First-principles data

GGA-PBEsol predicts that the (111) face of silver in Fm-3m, cubic (thickness t = 18.7 Å) has a density of states within about 0.2 eV of the Fermi level of 0.278 states/eV per atom.
GGA-PBEsol predicts that a slab cut parallel to the (110) plane of indium phosphide (ca. 8 Å thick, outermost phosphorus exchanged for arsenic) has a mean distance to the nearest neighbour of 2.540 Å, a height between the outermost atoms of 7.019 Å and a distance from a replaced site to the nearest atom of the rest of the film of 2.591 Å.
r²SCAN predicts that a Pb_Al center (next to 4 As) in Al2As2InSb in Imm2, orthorhombic (substituted fraction x = 1/10) has a lattice constant a of 4.248 Å, a lattice constant b of 4.285 Å, a lattice constant c of 18.09 Å, a mean distance from the doped site to its 4 nearest neighbours of 2.821 Å and a change in volume per atom of 2.964 %.
MACE-MPA-0 (machine-learned potential) gives the (110) face of CuNi2Zn in Fm-3m, cubic (thickness t = 4.0 Å) a surface energy of 1.39 J/m².
SCAN gives the (010) face of As2Ga3P in Imm2, orthorhombic (thickness t = 17.8 Å) (remark: doubtful: it includes the strain energy of another functional's geometry) a surface energy of 0.73 J/m².
RPBE gives ordered Zr0.5Ti0.5N in R-3m, rhombohedral a density of states within about 0.4 eV of the Fermi level of 0.412 states/eV per atom.
Measurements on GeO2 (P3221) find a formation enthalpy of -550 kJ/mol (298 K, thermochemical tables). GGA-PBE gives α-quartz GeO2 in P3221 a formation energy of -1.48 eV per atom.
MACE-MPA-0 (machine-learned potential) gives O9RuSr3TiZr in P3m1, trigonal (remark: doubtful: the cell and its end members may not have kept one structure) an energy of mixing from Sr3Ti2RuO9 and Sr3Zr2RuO9 in the P-3m1 structure of -0.232 meV/atom.
HSE06@PBE gives a sheet of PbSnO2 in P4mm (1 layer) a calculated band gap of 3.47 eV.
In the lab, Ga2O3 (R-3c) shows a band gap of 5.1 eV (α, corundum). HSE06@PBE predicts that α-gallium oxide has a calculated band gap of 4.41 eV.
GGA-PBE predicts that the (11-20) face of ordered Ta0.5Nb0.5C in P-6m2, hexagonal (thickness t = 7.3 Å) (remark: doubtful: it includes the strain energy of another functional's geometry) has a surface energy of 2.41 J/m².
GGA-PBE gives a Se_As center in ordered AlSb0.5As0.5 in P-4m2, tetragonal (substituted fraction x = 1/8) (remark: doubtful: it includes the strain energy of another functional's geometry) a substitution energy of 0.46 eV.